Calculated properties

Within PET-MAD-S 1.6 (machine-learned potential), magnesium wolframate (space group I41/a) is found to have a volume of 11 Å³/atom. In experiments on MgWO4 (P2/c), the volume is 11.00 Å³/atom (diffraction). Within PBEsol, GaAl2P3 (space group I-4m2) (at p = 1 GPa) is found to have a lowest optical phonon at the zone centre (negative if imaginary) of 106.0 cm⁻¹, a mean lattice thermal conductivity at 300 K of 39.76 W/(m K), a lattice thermal conductivity across the c axis at 300 K of 44.17 W/(m K) and a mean lattice thermal conductivity at 300 K with a single isotope of each element of 40.57 W/(m K). Within AM05, ZnPd2Cu (space group Fm-3m) is found to have a density of states within about 0.2 eV of the Fermi level of 0.171 states/eV per atom and a mean Fermi velocity of 9.681 10⁵ m/s. MgHg4STe4 (space group I-4m2) (-1.5% (001) biaxial strain) was studied in r2SCAN+D4, where its energy relative to the unstrained cell equals 1.797 meV/atom and its mean in-plane stress, positive in tension equals -0.594 GPa. Na2LaBiS4 (space group P2/m) was studied in r2SCAN+D4 (remark: doubtful: it includes the strain energy of another functional's geometry), where its energy of formation equals -1.6 eV/atom. CaMg7O8 (space group P3m1) was studied in LDA, where its mean electronic relative permittivity equals 3.076, its long-wavelength refractive index (mean over directions) equals 1.754 and its birefringence (extraordinary less ordinary index) equals 0.022. cubic antiperovskite Mg3NSb (+1.6% biaxial (001) strain at constant perpendicular cell length) was studied in LAK, where its computed smallest direct gap equals 1.107 eV. In the lab, Mg3NSb (Pm-3m) shows a smallest direct gap of 1.3 eV (film, 295 K, optical absorption onset). AgCuHgSiS4 (space group I-4) was studied in PET-OMat-S (machine-learned potential), where its shear modulus (Hill average) equals 22.37 GPa, its Young's modulus (Hill average) equals 60.06 GPa, its elastic constant C11 equals 83.99 GPa, its elastic constant C12 equals 55.71 GPa, its elastic constant C13 equals 52.83 GPa and its elastic constant C33 equals 80.90 GPa.